Calculated properties

Formula	Symmetry	Theory	Remark	Result	lab value
tetragonal ordered In₀.₆Al₀.₄P	I4̄m2, no. 119	DFT-r2SCAN	-	calculated energy band gap 1.66 eV	In0.6Al0.4P (alloy, P63mc): band gap 2.23 eV (nanostructure, 300 K, photoluminescence)
rhombohedral As₂Ga₃In₂P₃	R3m, no. 160	DFT-PBEsol	without LO-TO splitting	maximum zone-center phonon frequency (no LO-TO splitting) 361 cm-1	-